{"compound": "Cs2TlCl5", "space_group": "I4mm", "system": "+1.5% uniaxial strain along [110]", "method": "PET-OMat-S (machine-learned potential)", "volume [Å³ per atom]": 39.8, "experiment": "unstrained Cs2TlCl5 (Pnma): volume = 32.49 Å³/atom (diffraction)"}
{"compound": "Sc5Ge3", "space_group": "P63/mcm", "system": "-3% biaxial strain in the (0001) plane", "method": "r²SCAN", "volume [Å³ per atom]": 19.2}
{"compound": "Au4PdY", "space_group": "F-43m, #216", "method": "HSE", "volume [Å³ per atom]": 19.1}
{"compound": "ordered Cd0.2Mg0.2Zn0.6O", "space_group": "P1, #1", "system": "ε_[010] = +1.2%, uniaxial", "method": "PET-OMAD-S (machine-learned potential)", "volume [Å³ per atom]": 12.6}
{"compound": "CuMgSTe", "space_group": "P4/mmm, #123", "system": "under 4.5 GPa pressure", "method": "MS-B86bl", "volume [Å³ per atom]": 18.8}
{"compound": "HfSi4C4Sn", "space_group": "Cm", "system": "+1.5% biaxial strain in the (001) plane", "method": "GAM", "volume [Å³ per atom]": 13.6}
{"compound": "SnPb2Si13", "space_group": "P-42m", "system": "-2.4% biaxial strain in the (001) plane", "method": "r²SCAN", "volume [Å³ per atom]": 22.2}
{"compound": "FGdS", "space_group": "P4/nmm, #129", "method": "r²SCAN", "volume [Å³ per atom]": 16.8, "experiment": "volume = 16.75 Å³/atom (diffraction)"}
{"compound": "V3Pd2Pt", "space_group": "P4/mmm", "method": "r²SCAN", "volume [Å³ per atom]": 13.9}
{"compound": "C8H12S4", "space_group": "P-1, #2", "system": "under 3 GPa pressure", "method": "PET-OMat-S+D3(BJ) (machine-learned potential)", "volume [Å³ per atom]": 9.1}
{"compound": "MoO6Sr3", "space_group": "C2/m, #12", "system": "under 20 GPa pressure", "method": "HSE", "volume [Å³ per atom]": 12.9}
{"compound": "AgLuTe2", "space_group": "R-3m", "method": "PET-OMAD-S+D3(BJ) (machine-learned potential)", "volume [Å³ per atom]": 25.6}
{"compound": "AgCrPd2", "space_group": "P4/mmm, #123", "system": "under 8 GPa pressure", "method": "PET-OMat-S (machine-learned potential)", "volume [Å³ per atom]": 14.7}
{"compound": "ordered InCuHfSe2.5S0.5", "space_group": "Pm, #6", "system": "ε_[100] = +3%, uniaxial", "method": "r²SCAN", "volume [Å³ per atom]": 24.4}
{"compound": "CsF3Ni", "space_group": "Pm-3m, #221", "method": "r²SCAN", "remark": "not the ground state", "volume [Å³ per atom]": 14.7, "experiment": "CsF3Ni (P63/mmc): volume = 17.60 Å³/atom (diffraction)"}
{"compound": "As2Si2TaV", "space_group": "P4mm, #99", "system": "(110) biaxial strain, ε = +2.4%", "method": "PET-OMAD-S (machine-learned potential)", "volume [Å³ per atom]": 15.6}
{"compound": "C12H16NiO2S8", "space_group": "P-1", "system": "at 4 GPa", "method": "LDA", "volume [Å³ per atom]": 9.6, "experiment": "C12H16NiO2S8 (P-1) at ambient pressure: volume = 12.35 Å³/atom (150 K, diffraction)"}
{"compound": "Co5Cu3", "space_group": "R-3m", "method": "GGA-PBEsol", "volume [Å³ per atom]": 10.7}
{"compound": "Al4Ge2NiSc2", "space_group": "I4/mmm, #139", "method": "r²SCAN", "volume [Å³ per atom]": 16.9}
{"compound": "Ni6PdPt", "space_group": "Fm-3m, #225", "method": "GGA-PBEsol", "volume [Å³ per atom]": 11.6}
{"compound": "AuHf2Ni2", "space_group": "P4/mbm, #127", "system": "(100) biaxial strain, ε = -3%", "method": "SG4", "volume [Å³ per atom]": 15.0}
{"compound": "FeLiSe2", "space_group": "I41/amd, #141", "method": "SevenNet-0 (machine-learned potential)", "volume [Å³ per atom]": 17.7}
{"compound": "layered perovskite Sr2RuO4", "space_group": "I4/mmm", "system": "at 10 GPa", "method": "r²SCAN", "volume [Å³ per atom]": 12.8, "experiment": "Sr2RuO4 (I4/mmm) at ambient pressure: volume = 13.75 Å³/atom (diffraction)"}
{"compound": "Ga6NAs5", "space_group": "P3m1", "method": "r²SCAN", "volume [Å³ per atom]": 20.8}